Computed values

When MgS (F-43m) is calculated with r2SCAN+D4, the volume is 22 Å³ per atom. In the lab, MgS (Fm-3m) shows a volume of 17.61 Å³/atom (diffraction). We ran r2SCAN on AuGaTe2 (I-42d, #122) and found that its volume is 30 Å³ per atom. When Ni2CuIn (P4/mmm, #123) is calculated with LDA, the energy of formation is -0.1 eV per atom. When Hg4SSe3 (P3m1) is calculated with PET-OMat-S (machine-learned potential), the lowest optical phonon at the zone centre (negative if imaginary) is 21.45 cm⁻¹. We ran HSE06 on TiAg (Pm-3m) and found that its energy of formation is 0.1 eV per atom. In experiments on TiAg (P4/nmm), the formation enthalpy is -3.199 kJ/mol, or -0.01658 eV/atom (powder, direct synthesis calorimetry). When Co2PtNiSi2 (P-4m2, #115) is calculated with HSE06, the volume is 13 Å³ per atom. When CrCu3 (Pm-3m, #221) is calculated with PBEsol (remark: not the ground state), the lowest optical phonon at the zone centre (negative if imaginary) is 172.1 cm⁻¹. We ran PET-MAD-S 1.6 (machine-learned potential) on YRuIr (Imma) and found that its shear modulus (Hill average) is 50.81 GPa, its Young's modulus (Hill average) is 137.9 GPa, its Poisson's ratio (Hill average) is 0.357, its longitudinal speed of sound in a polycrystal is 4.385 km/s, its transverse speed of sound in a polycrystal is 2.069 km/s and its elastic Debye temperature is 265.4 K. When ordered Ba0.5Sr0.5GeSe2 (P2/m, #10) is calculated with PBEsol, the mean electron mass is 0.22 electron masses. When Ga5NAs3P (R3m, #160) is calculated with PBEsol, the density of states within about 0.2 eV of the Fermi level is 0.071 states/eV per atom. We ran MACE-MPA-0+D3(BJ) (machine-learned potential) on C5H4N2O3S2 (P-1, #2) (at 4 GPa) (remark: doubtful: it relaxed to a cell whose proportions differ from the given one's by over 8%) and found that its volume is 10 Å³ per atom. Experiment gives C5H4N2O3S2 (P-1) at ambient pressure a volume of 11.38 Å³/atom (293 K, diffraction). We ran PBEsol on RhPdAs (P4/nmm, #129) and found that its density of states within about 0.2 eV of the Fermi level is 0.147 states/eV per atom, its shear modulus (Hill average) is 29.76 GPa, its Young's modulus (Hill average) is 84.68 GPa, its elastic constant C11 is 237.8 GPa, its elastic constant C12 is 146.0 GPa and its elastic constant C13 is 138.8 GPa. We ran PET-OMat-S (machine-learned potential) on Cu4ZnGe (P-1) and found that its shear modulus (Hill average) is 28.41 GPa, its Young's modulus (Hill average) is 78.52 GPa, its Poisson's ratio (Hill average) is 0.382, its longitudinal speed of sound in a polycrystal is 4.214 km/s, its transverse speed of sound in a polycrystal is 1.843 km/s and its elastic Debye temperature is 263.6 K. When Ta4OsFe3 (P4/mmm, #123) is calculated with PBEsol, the net moment is 0.4 μB per atom. We ran PBEsol on Ti3VN4 (Cmmm, #65) (-0.75% biaxial strain in the (001) plane) and found that its density of states within about 0.2 eV of the Fermi level is 0.459 states/eV per atom, its energy relative to the unstrained cell is 2.080 meV/atom and its mean in-plane stress, positive in tension is -4.944 GPa. When ordered In0.75Al0.25Sb0.25P0.5As0.25 (Ima2, #46) (+2% biaxial strain in the (001) plane, other dimensions held) is calculated with HSE06, the calculated band gap is 0.6 eV.